* Al2AsGaP2 in #156, +1% biaxial strain in the (0001) plane: DFT (PBEsol) (remark: without LO-TO splitting) top zone-centre optical mode 429 cm⁻¹
* frankdicksonite (BaF2), at 2.5 GPa: DFT (PBEsol) volume 19 Å³/atom; vs experiment: BaF2 (Fm-3m) at ambient pressure: volume = 19.86 Å³/atom (diffraction)
* cubic BaO3Sn: PET-OMAD-S (machine-learned potential) lowest optical phonon frequency at Γ (imaginary shown as negative) 120.0 cm⁻¹
* Al2CuIr in #187: DFT (PBEsol) C33 299.0 GPa, C44 68.52 GPa, Poisson's ratio (Voigt–Reuss–Hill average) 0.301, longitudinal wave velocity of the polycrystalline aggregate 5.286 km s⁻¹, aggregate shear-wave velocity VS 2.822 km s⁻¹, elastic Debye temperature θD 391.1 K
* Al5Mg3 in #38: DFT (PBEsol) average distance d_avg from Al to the 12 nearest atoms 2.947 angstrom
* C2CaCdO6 in #148, on the lattice of CaMgC2O6: HSE06@PBE theoretical Eg (direct) 7.051 eV
* Hf2N3V in #164: DFT (PBEsol) (remark: doubtful) resistivity–mean free path product in the basal plane 7.687 10⁻¹⁶ Ω m², product of resistivity and electron mean free path along the c direction 10.14 10⁻¹⁶ Ω m², Poisson's ratio (Voigt–Reuss–Hill average) 0.254, longitudinal wave velocity of the polycrystalline aggregate 6.554 km s⁻¹, aggregate shear-wave velocity VS 3.765 km s⁻¹, elastic Debye temperature θD 569.2 K
* zinc-blende BP in F-43m: PET-OMat-S (machine-learned potential) volume 12 Å³/atom; vs experiment: volume = 11.68 Å³/atom (diffraction)